With DFT-LDA, we obtain for Ti2InN MAX phase (uniaxial strain ε = -2.25% along [11-20]) an average volume per atom of 13.6 Å3/atom.

Calculations on GaAl2AsSb2 (P3m1) with DFT (r2SCAN) yield an average volume per atom of 26.9 Å3/atom.

With DFT (PBEsol), we obtain for TiNbMo2 (Imm2) (+1.6% uniaxial strain along [100]) an average volume per atom of 16.0 Å3/atom.

With SevenNet-l3i5 (machine-learned potential), we obtain for InB4As5 (R3m) (remark: doubtful: it relaxed to a cell whose proportions differ from the given one's by over 8%) an average volume per atom of 15.9 Å3/atom.

With rigid-ion Morse (force field), we obtain for Zr2TiSiO8 (Cmm2) an average volume per atom of 11.1 Å3/atom.

With PBE+U, we obtain for Rb2Fe2Si2O7 (P-31m) an average volume per atom of 12.6 Å3/atom.

Calculations on PbCd2S2Se (P3m1) with DFT (PBEsol) yield an average volume per atom of 28.4 Å3/atom.

With SevenNet-0 (machine-learned potential), we obtain for Sn6O (P-31c) an average volume per atom of 23.5 Å3/atom.

Calculations on Mg3CTe (Pm-3m) (ε_biax = -2.4% in the (001) plane) with DFT (r2SCAN) yield an average volume per atom of 17.3 Å3/atom.

Calculations on tricalcium tungstate (R-3) with DFT (r2SCAN) yield an average volume per atom of 14.0 Å3/atom. Measurements on Ca3WO6 (P21/c) find a volume of 12.91 Å³/atom (diffraction).

Calculations on ordered Mg0.4Cd0.2Zn0.4O (R3m) (ε_biax = +0.75% in the (10-10) plane) with DFT-LDA yield an average volume per atom of 12.5 Å3/atom.

Calculations on GeSi2N4 (Pm) (ε_biax = -2% in the (001) plane) with PET-OMat-S (machine-learned potential) yield an average volume per atom of 11.0 Å3/atom.